{"formula": "K2PtBr4", "sg": "P4/mmm", "xc": "PBEsol", "bulk modulus [GPa]": 12}
{"formula": "RbKH2", "sg": "P4/mmm", "xc": "PBE", "bulk modulus [GPa]": 12}
{"formula": "hexagonal InN", "case": "+1.5% biaxial strain parallel to (0001)", "xc": "PBEsol", "bulk modulus [GPa]": 125, "observed": "unstrained InN (wurtzite, P63mc): bulk modulus 126 GPa"}
{"formula": "zinc-blende BP", "sg": "F-43m", "case": "-0.75% biaxial strain in the (110) plane", "xc": "PBEsol", "bulk modulus [GPa]": 178, "observed": "unstrained BP (F-43m): bulk modulus 169 GPa"}
{"formula": "PtTe2", "sg": "P-3m1", "xc": "PBEsol", "bulk modulus [GPa]": 68}
{"formula": "Ag", "sg": "Fm-3m", "xc": "PBEsol", "bulk modulus [GPa]": 119, "observed": "bulk modulus 105 GPa"}
{"formula": "tetragonal RhIr", "sg": "#123", "xc": "PET-OMAD-S (machine-learned potential)", "bulk modulus [GPa]": 334}
{"formula": "2H-AlN", "xc": "PET-OMAD-S (machine-learned potential)", "bulk modulus [GPa]": 193, "observed": "bulk modulus 205 GPa"}
{"formula": "Sc2InN3", "sg": "I4/mmm", "case": "-2.4% uniaxial strain along [001]", "xc": "PBEsol", "bulk modulus [GPa]": 210}
{"formula": "rock-salt ScSb", "sg": "Fm-3m", "xc": "AM05", "bulk modulus [GPa]": 72, "observed": "bulk modulus 58 GPa (powder, synchrotron X-ray diffraction under pressure)"}
{"formula": "B1 NaH", "xc": "PBE", "bulk modulus [GPa]": 24, "observed": "bulk modulus 19.4 GPa (powder, high-pressure X-ray diffraction)"}
{"formula": "ZnO", "sg": "F-43m", "case": "+2% biaxial strain in the (001) plane", "xc": "PBEsol", "bulk modulus [GPa]": 141, "observed": "unstrained ZnO (hexagonal, P63mc): bulk modulus 143 GPa (polycrystal, 293 K)"}
{"formula": "tetragonal AlGaP2", "sg": "#115", "case": "+3.6% biaxial strain parallel to (110)", "xc": "PBEsol", "bulk modulus [GPa]": 74}
{"formula": "rhombohedral GaInN2", "sg": "#160", "xc": "PET-OMAD-S (machine-learned potential)", "bulk modulus [GPa]": 148}
{"formula": "tetragonal VTi2CN2", "sg": "#107", "xc": "PBEsol", "bulk modulus [GPa]": 300}
{"formula": "bcc Nb", "xc": "LAK", "bulk modulus [GPa]": 158, "observed": "bulk modulus 163.78 GPa (298 K)"}